DFT results

AGS (AgGaS2) (Pmn2_1, orthorhombic), (100) facet, 5.8 Å thick layer
functional: GGA-PBEsol
ionization energy: 5.90 eV

Y3C (Immm, orthorhombic)
functional: GGA-PBEsol
formation energy: -0.19 eV/atom

Sr2Cu (I4/mcm, tetragonal), Ni dopant on a Cu site, 1 in every 8 substituted
functional: optB86b-vdW
remark: doubtful: it includes the strain energy of another functional's geometry
substitution energy: 0.19 eV

MnCoPtGa (F-43m, cubic)
functional: HSE
remark: doubtful: it includes the strain energy of another functional's geometry
formation energy: -0.65 eV/atom

Cs2RbGaF6 (Fm-3m), O substituting for F, 1 in 18
functional: r²SCAN
substitution energy: 4.34 eV

MnAu5In (P4/mmm, tetragonal)
functional: PBEsol+DMFT
largest lasting moment of a d shell in the paramagnet: 3.882 μB
largest instantaneous moment of a d shell: 3.959 μB

KH3Cu2P2O8F2 (C2/m, monoclinic), neutral H vacancy (2-fold site), periodic cell with 36 atoms
functional: r²SCAN
net spin moment of the cell: 5 μB
largest spin moment on one atom: 0.839 μB

Mg7NiO8 (P4/mmm), In substituting for Mg (site 3 of 4), 1 in 28
functional: EV93
net spin moment of the cell: 7.001 μB
largest spin moment on one atom: 1.458 μB

Cs2TeO2F4 (C2/m), (010) surface, 6.3 Å film
functional: GGA-PBEsol
electron affinity: 2.57 eV

C (Fd-3m)
functional: GGA-PBEsol
volume: 5.6 Å³/atom
lab value: volume 5.67 Å³/atom (323 K, diffraction)

Ti2ZnAl3 (Cmmm, orthorhombic)
functional: GGA-PBEsol
elastic Debye temperature: 574.4 K

AuGa2 (I4/mmm), under -1% of biaxial strain in the (001) plane
functional: r²SCAN+D3(BJ)
density of states within about 0.4 eV of the Fermi level: 0.273 states/eV per atom

Y4Sc3InN8 (P2/m, monoclinic)
functional: GGA-PBEsol
computed widest gap near the Fermi level: 0.334 eV
computed gap between filled and empty levels: 0.334 eV

NbMoSi2C4 (P3m1), Sb substituting for Si (site 1 of 2), 1 in 8
functional: r²SCAN
lattice constant a: 3.183 Å
lattice constant c: 11.20 Å
mean distance from the doped site to its 4 nearest neighbours: 2.122 Å
change in volume per atom: 2.524 %

SrAgVTe3 (100) surface (P2_1/m, monoclinic), 7.6 Å thick layer
functional: r²SCAN
remark: doubtful: the gap is so narrow that the bands may be crossed or inverted
computed band gap: 0.02 eV

calcium magnesium dioxide (CaMgO2), (010)-oriented film, around 9 angstroms thick, outermost magnesium swapped out for zinc
functional: GGA-PBEsol
electron affinity: 1.76 eV

NbFeGe (010) surface (Pnma, orthorhombic), 7.6 Å thick layer
functional: HSE
work function: 4.44 eV

Zr4AgZn (110) surface (P4/mmm, tetragonal), 6.9 Å thick layer
functional: r²SCAN
density of states within about 0.2 eV of the Fermi level: 1.215 states/eV per atom

Y4CNS2 (P-3m1), neutral S-on-N antisite, 32-atom cell, from the pure elements
functional: OFR2
remark: doubtful: it includes the strain energy of another functional's geometry
formation energy: -0.20 eV

lithium niobate-type magnesium metatitanate, Mn dopant on a Ti site, x_Mn = 12.5%
functional: HSE
computed widest gap near the Fermi level: 3.821 eV
computed gap between filled and empty levels: 3.821 eV
net spin moment of the cell: 3 μB
largest spin moment on one atom: 2.721 μB
lab value: undoped MgTiO3 (geikielite, R-3): band gap 3.7 eV

Ta3Mo (100) surface (Pmma, orthorhombic), 6.9 Å thick layer
functional: GGA-PBEsol
surface energy: 2.82 J/m2

Li2NbO3 (C2/m, monoclinic), Zn dopant on a Li site (site 3 of 3), 1 in every 12 substituted
functional: r²SCAN+D3(BJ)-ATM
net spin moment of the cell: 1 μB
largest spin moment on one atom: 0.248 μB

yttrium hexaboride (YB6) (Pm-3m, cubic)
functional: AM05
density of states within about 0.4 eV of the Fermi level: 0.121 states/eV per atom

Pt2ZnGa2 (P4/mbm), (100) surface, 13.9 Å film
functional: GGA-PBEsol
work function: 4.94 eV

RhAsSe (P213)
functional: PET-OMAD-S (machine-learned potential)
bulk modulus: 135 GPa

FrMnSb (P4/nmm), neutral Fr interstitial, 24-atom cell
functional: HSE
remark: doubtful: the moment doesn't fit the electron count, so bands are partly filled on this k-mesh
computed widest gap near the Fermi level: 1.034 eV
computed gap between filled and empty levels: 0.000 eV
net spin moment of the cell: 0.501 μB
largest spin moment on one atom: 4.412 μB

NaAgPbSe2 (P2/c, monoclinic)
functional: HSE
mean distance from Ag to its 2 nearest neighbours: 2.452 Å

Mg3Zn4O7 (C2)
functional: GGA-PBEsol
computed widest gap near the Fermi level: 1.704 eV
computed gap between filled and empty levels: 1.704 eV

TeP2O6F2 (P-3, trigonal), neutral F vacancy, periodic cell with 33 atoms
functional: r²SCAN+rVV10
computed widest gap near the Fermi level: 1.724 eV
computed gap between filled and empty levels: 1.724 eV

tin sesquiselenide (Sn2Se3) (R-3m, rhombohedral), 2D slab, 2-layer slab
functional: mTASK
work function: 4.81 eV

ordered Cd0.5Zn0.5Te (P3m1, trigonal)
functional: Stillinger-Weber (force field)
shear modulus (Hill average): 20.41 GPa
Young's modulus (Hill average): 53.69 GPa
elastic constant C11: 83.26 GPa
elastic constant C12: 37.08 GPa
elastic constant C13: 30.83 GPa
elastic constant C33: 73.91 GPa

Mo2CrRuN4 (P-3m1, trigonal)
functional: HSE
computed band gap: 0.00 eV